| Formula | Symmetry | Case | Theory | Remark | Result | experiment |
|---|---|---|---|---|---|---|
| Y₄Au₅In | P4/mmm, No. 123 | - | PET-MAD-S 1.6 (machine-learned potential) | - | formation energy -0.82 eV per atom | - |
| TiCoGe | P31m, No. 157 | Bi on the Co site (Bi_Co), substitution level 1/9 | optB88-vdW | doubtful: it includes the strain energy of another functional's geometry | substitution energy 3.19 eV | - |
| Au₅Cu₃Sn₈ | P3̄m1, No. 164 | neutral Sn on the Au site (Sn_Au) (site 2 of 3), 48 atoms per supercell, pure elements as reference | HSE06 | doubtful: it includes the strain energy of another functional's geometry | formation energy 1.32 eV | - |
| Ge₈Si₅C₃ | Cm, No. 8 | - | GAM | - | density of states within about 0.4 eV of the Fermi level 0.083 states/eV per atom | - |
| Sn2Ge3Si3 | Amm2 | neutral H interstitial, 32-atom cell | TM | doubtful | net spin moment of the cell 0.334 μB; largest spin moment on one atom 0.054 μB | - |
| Nb₃S₄ | P6₃/m, No. 176 | Ag on the Nb site (Ag_Nb), substitution level 1/12 | SG4 | doubtful: it includes the strain energy of another functional's geometry | substitution energy 3.34 eV | - |
| body-centered cubic Na | - | neutral C in an interstitial position (Cᵢ), 32-atom supercell | HSE06 | doubtful | density of states within about 0.4 eV of the Fermi level 0.469 states/eV per atom | - |
| Y5PtTe4 | I4/mmm | (110) surface, 8.9 Å film | r2SCAN | - | surface energy 0.54 J/m² | - |
| BaMgPF(100) slab | P4/nmm, No. 129 | 8.6 Å thick | PBEsol | - | surface energy 0.83 J/m² | - |
| MgRu₂Ge₂ | P4/mbm, No. 127 | neutral Mg on the Ru site (Mg_Ru), 30 atoms per supercell, pure elements as reference | r2SCAN+D3(BJ)-ATM | - | formation energy 1.15 eV | - |
| InGeI3 | Cmcm | - | PBEsol | - | lowest optical phonon at the zone centre (negative if imaginary) 17.66 cm⁻¹ | - |
| Ta₄Pt₅ | I4/mmm, No. 139 | - | r2SCAN | - | volume 16.3 Å³ per atom | - |
| Ba₂ZnBi₂ | Cmc2₁, No. 36 | - | PET-OMat-S (machine-learned potential) | - | volume 39.6 Å³ per atom | Ba2ZnBi2 (Ibam): volume = 36.96 Å³/atom (200 K, diffraction) |
| YOs₂Si₂(100) slab | I4/mmm, No. 139 | 6.2 Å thick | HSE06 | - | computed band gap 0.00 eV | - |
| Bi₅SbS₂Te₇ | Cm, No. 8 | two-dimensional crystal, 1L | HISS | - | electron affinity 4.45 eV | - |
| MoSi7C8 | I-4m2 | Bi substituting for Si (site 2 of 2), 1 in 14 | r2SCAN+D3(BJ)-ATM | - | substitution energy 5.64 eV | - |